Calculated properties

Formula	Symmetry	System	measured	Method	Result
F₅ORb₂V	Imm2, orthorhombic	-	-	DFT (r2SCAN)	volume 22.4 Å³/atom
AuCdI₃	Fddd, orthorhombic	-	-	DFT (PBE)	density 2.05 g/cm³; energy above competing phases 18 meV/atom; cohesive energy 1.93 eV/atom
CoKMn₂O₆	Cmcm, orthorhombic	-	-	r2SCAN+U	energy of formation -1.81 eV/atom
BeO₆V₂	P-1, triclinic	-	-	DFT (r2SCAN)	energy of formation -2.59 eV/atom
Sb₄Te₃	R-3m, rhombohedral	-	-	hybrid DFT (HSE06)	theoretical band gap 0.00 eV
U3P2S2	I-4	-	-	DFT (r2SCAN)	density 9.42 g/cm³; energy above competing phases 32 meV/atom; cohesive energy 5.71 eV/atom; states at Fermi level 0.67 per eV per atom
Li2TeO4	P4122	-	volume 10.82 Å³/atom (diffraction)	DFT (r2SCAN)	volume 10.8 Å³/atom
silver orthovanadate (Ag₃VO₄)	Fdd2, orthorhombic	-	-	DFT (r2SCAN)	net moment 0.00 μB/atom
Ca₂O₆TaTl	P2₁/c, monoclinic	gap: HSE06, wavelength: 589, thickness: 500	-	r2SCAN+rVV10	theoretical Kane energy of the transition across the least direct gap 0.00 eV
marcasite-type osmium diphosphide	-	-	-	DFT (PBE)	net moment 0.00 μB/atom
As₂Fe₂Na	I4/mmm, tetragonal	-	-	DFT (r2SCAN)	energy of formation -0.30 eV/atom
BaThI6	P-31c	-	-	r2SCAN+rVV10	volume 48.6 Å³/atom
B₄Eu₂Rh₅	Fmmm, orthorhombic	-	-	DFT (r2SCAN)	density 9.33 g/cm³; energy above competing phases -10 meV/atom; cohesive energy 5.83 eV/atom; states at Fermi level 0.46 per eV per atom
CuMnP	P4₂22, tetragonal	-	-	DFT (r2SCAN)	density 5.69 g/cm³; energy above competing phases 12 meV/atom; cohesive energy 3.87 eV/atom
Th2SbTe4	P42/nmc	-	-	r2SCAN+rVV10	volume 30.5 Å³/atom
Cs₃CuF₅	P4/mbm, tetragonal	-	-	DFT (r2SCAN)	density 4.83 g/cm³; energy above competing phases 7 meV/atom; cohesive energy 3.76 eV/atom
BaFeLaO₄	I4mm, tetragonal	-	-	hybrid DFT (HSE06)	volume 14.6 Å³/atom
B₄CrNi₃	Cmc2₁, orthorhombic	-	-	DFT (r2SCAN)	energy of formation -0.25 eV/atom
Ga₂LaLi₂	I4/mmm, tetragonal	-	-	DFT (r2SCAN)	density 4.76 g/cm³; energy above competing phases 78 meV/atom; cohesive energy 2.97 eV/atom; states at Fermi level 0.47 per eV per atom
copper(I) phosphate (Cu₃PO₄)	R3c, rhombohedral	-	-	hybrid DFT (HSE06)	theoretical band gap 2.60 eV
Cl₆NaTi₂	P-31m, trigonal	-	-	rev-vdW-DF2	theoretical band gap 0.07 eV
CrO₁₂OsSr₄Tc₂	P4/m, tetragonal	-	-	r2SCAN+U	energy of formation -2.49 eV/atom
MoTcFeB2	Cmmm	-	-	DFT (PBE)	density 8.76 g/cm³; energy above competing phases 16 meV/atom; cohesive energy 6.52 eV/atom; states at Fermi level 0.65 per eV per atom
B₂Mn₂NiO₆	P2₁2₁2, orthorhombic	-	-	DFT (r2SCAN)	energy of formation -2.09 eV/atom